Simulation summary

| crystal | symmetry | theory | remark | E_form [eV/atom] | experiment |
|---|---|---|---|---|---|
| HfTa2Pt2S10 | C2/m | HSE06+D3(BJ) | - | -1.0 | - |
| SnAs3 | Pmm2 | r²SCAN | - | 0.0 | - |
| Bi6Y3Lu2La | C2/m | MACE-MPA-0 (machine-learned potential) | - | -0.9 | - |
| Hg5S2Se3 | R3m | optB88-vdW | doubtful: it includes the strain energy of another functional's geometry | -0.1 | - |
| CoIrGeSi | Pmn2_1 | HSE06 | - | -0.4 | - |
| CdSnSe2 | P4/mmm | SevenNet-0 (machine-learned potential) | - | -0.5 | - |
| CoIrSi2 | Pmn2_1 | PET-OMat-S (machine-learned potential) | - | -0.6 | - |
| CuTlSe | P4/nmm | rVV10 | - | -0.2 | formation enthalpy -81.37 kJ/mol (298 K, EMF of cells with a Cu+ solid electrolyte) |
| ZnPrLaCa | I4/mmm | PBEsol | - | 0.0 | - |
| RuPt3 | Cmmm | r²SCAN | - | 0.1 | - |
| CuPdSr2 | R3m | LDA | - | -0.3 | - |
| AlPtRhMg | F-43m | rVV10 | - | -0.9 | - |